1. Mn15Si26 [I-42d]: PBE0 cell volume per atom 12 Å³ per atom; vs measured: volume 12.18 Å³/atom (diffraction)
2. witherite (BaCO₃) [Pnma]: RPBE cell volume per atom 17 Å³ per atom; vs measured: volume 15.23 Å³/atom (298 K, diffraction)